r2SCAN meta-GGA predicts that Mg5SeTe4 (space group I-4m2) ((001) in-plane biaxial strain of -2%) has a volume of 32 Å³ per atom.
r2SCAN meta-GGA gives Zr4CoNi (space group I422) a volume of 18 Å³ per atom.
PET-MAD-S 1.6 (machine-learned potential) gives Zr3Ti6CN2 (space group C2/m) a volume of 15 Å³ per atom.
SevenNet-0+D3(BJ) (machine-learned potential) gives Cs2Cd2SSe2 (space group C2/m) ((100) in-plane biaxial strain of +1%) a volume of 34 Å³ per atom.
MACE-MPA-0 (machine-learned potential) predicts that HgZn4SSe4 (space group R3m) ((10-10) in-plane biaxial strain of +0.5%) has a volume of 24 Å³ per atom.
BLYP gives AgGa3As2S2 (space group P-4m2) a volume of 25 Å³ per atom.
BLYP predicts that AgTlGeH6 (space group P312) has a volume of 15 Å³ per atom.
HSE06 hybrid DFT gives BaAgSi (space group P63/mmc) a volume of 28 Å³ per atom.
PET-OMat-S+D3(BJ) (machine-learned potential) predicts that ScInAl2N4 (space group P-4m2) has a volume of 13 Å³ per atom.
HSE06 hybrid DFT gives YRhPdIn (space group F-43m) a volume of 19 Å³ per atom.
CHGNet 0.3.0 (machine-learned potential) predicts that Li2AuGe (space group F-43m) has a volume of 15 Å³ per atom. When Li2AuGe (F-43m) is measured, the volume is 14.68 Å³/atom (diffraction).
PET-OMat-S (machine-learned potential) gives CsK2H6N3 (space group Cm) a volume of 16 Å³ per atom.
rVV10 gives Bi2Sc2STe5 (space group R3m) a volume of 32 Å³ per atom.
PET-OMAD-S (machine-learned potential) gives Ba2SrSeO6 (space group Fm-3m) a volume of 15 Å³ per atom.
vdW-DF-cx gives MgHg2Se2Te (space group Imm2) a volume of 31 Å³ per atom.
DFT (PBEsol) predicts that SrMg2SnSi (space group I4mm) has a volume of 25 Å³ per atom.
optB88-vdW predicts that PtAl4Ge (space group P4/mmm) has a volume of 18 Å³ per atom.
HSE06 hybrid DFT predicts that PdIn2 (space group I4/mcm) has a volume of 21 Å³ per atom.
r2SCAN meta-GGA predicts that AlIn3P2AsSb (space group P1) has a volume of 27 Å³ per atom.
HISS gives Nd3SrN (space group Pm-3m) (remark: doubtful: the cells may be in different spin or electronic states, so their differences needn't come from the stated change) a volume of 29 Å³ per atom.
r2SCAN meta-GGA predicts that Hf2RhCu3 (space group P4mm) (at a pressure of 8 GPa) has a volume of 15 Å³ per atom.
HSE06 hybrid DFT gives Ta2Nb3Bi (space group Amm2) a volume of 19 Å³ per atom.
PET-MAD-S 1.6 (machine-learned potential) predicts that Cs2SrF4 (space group I4/mmm) has a volume of 24 Å³ per atom.
DFT (PBEsol) gives Sr2MnCdO2Se2 (space group Cm) a volume of 21 Å³ per atom.
DFT-LDA gives Y2TeSeF2 (space group C2/m) ((010) in-plane biaxial strain of +1%) a volume of 22 Å³ per atom.
DFT-LDA gives ZnGa2GeN4 (space group I-42m) a volume of 11 Å³ per atom.
r2SCAN+D3(BJ) gives NaAlS2 (space group R-3m) a volume of 17 Å³ per atom.
PET-OMAD-S+D3(BJ) (machine-learned potential) predicts that In4GaAs5 (space group Imm2) has a volume of 26 Å³ per atom.
HSE06 hybrid DFT predicts that Nb2MoRu4Cu (space group P4/mmm) has a volume of 15 Å³ per atom.
MACE-MPA-0 (machine-learned potential) gives NiCuAl2 (space group I-4m2) a volume of 13 Å³ per atom.
SevenNet-l3i5 (machine-learned potential) predicts that Pb4Hg2Se3Te3 (space group Cm) has a volume of 32 Å³ per atom.
PET-OMat-S (machine-learned potential) predicts that Mg2SiGe2 (space group Cm) (remark: doubtful: it relaxed to a cell whose proportions differ from the given one's by over 8%) has a volume of 22 Å³ per atom.